{"formula": "MnFe3", "sg": "C2/m", "xc": "MEAM (force field)", "volume [Å^3/atom]": 11.9}
{"formula": "ordered GaP0.5Sb0.5", "sg": "P-4m2", "xc": "DFT-PBE", "volume [Å^3/atom]": 25.2}
{"formula": "Si2CGe", "sg": "P-4m2", "case": "under uniaxial strain of -1% in the [110] direction", "xc": "LAK", "volume [Å^3/atom]": 15.4}
{"formula": "YNi2Si2", "sg": "I4/mmm", "case": "under uniaxial strain of +0.8% in the [100] direction", "xc": "DFT-PBEsol", "volume [Å^3/atom]": 14.6, "experiment": "unstrained YNi2Si2 (I4/mmm): volume 14.97 Å³/atom (diffraction)"}
{"formula": "Zn7MnAs4", "sg": "P-42m", "case": "1 GPa", "xc": "DFT-PBE", "volume [Å^3/atom]": 19.5}
{"formula": "Ba2HgCoO4", "sg": "P4/mmm", "xc": "DFT-PBEsol", "volume [Å^3/atom]": 17.5}
{"formula": "RuPt2NiSi4", "sg": "Pm", "xc": "MACE-MPA-0 (machine-learned potential)", "volume [Å^3/atom]": 14.2}
{"formula": "Rb2HgF4", "sg": "I4/mmm", "xc": "DFT-PBEsol", "volume [Å^3/atom]": 20.6}